With PET-OMat-S (machine-learned potential), we obtain for a sheet of Nb3S3Se2Te a formation enthalpy of -0.87 eV per atom.
With PBE, we obtain for orthorhombic CdHg2S3SeZn [No. 25] a formation enthalpy of -0.40 eV per atom.
With SevenNet-l3i5 (machine-learned potential), we obtain for cubic Cd4O8SiSn [No. 216] a formation enthalpy of -1.45 eV per atom.
With PBE, we obtain for rhombohedral Cd4S2SeTe [No. 160] (remark: doubtful: it includes the strain energy of another functional's geometry) a formation enthalpy of -0.55 eV per atom.
Calculations on monoclinic AuSb2Sn2 [No. 15] with PBEsol yield a formation enthalpy of -0.06 eV per atom.
Calculations on a sheet of orthorhombic Ge4SSe3 [No. 26] (1 layer thick) with PET-MAD-S 1.6 (machine-learned potential) (remark: doubtful: it includes the strain energy of another functional's geometry) yield a formation enthalpy of -0.14 eV per atom.
Calculations on tetragonal CuSe2Tl [No. 122] with MACE-MPA-0 (machine-learned potential) yield a formation enthalpy of -0.24 eV per atom. As measured, CuSe2Tl (I-42d) has a formation enthalpy of -97.22 kJ/mol, or -0.2519 eV/atom (298 K, EMF with liquid electrolyte).
With PBE, we obtain for tetragonal Li4O4W [No. 87] a formation enthalpy of -1.96 eV per atom.
Calculations on trigonal CGe2Si6Sn3 [No. 143] with PBEsol yield a formation enthalpy of 0.19 eV per atom.
With r2SCAN+D3(BJ)-ATM, we obtain for Zn6GaAl3O12 [Cm] (remark: doubtful: it includes the strain energy of another functional's geometry) a formation enthalpy of -2.19 eV per atom.
Calculations on monoclinic AlGaN3Y [No. 9] with PBE yield a formation enthalpy of -1.07 eV per atom.
Calculations on cubic P2Zn3 [No. 206] with r²SCAN yield a formation enthalpy of -0.24 eV per atom. As measured, P2Zn3 (P42/nmc) has a formation enthalpy of -160 kJ/mol (298 K, thermochemical tables).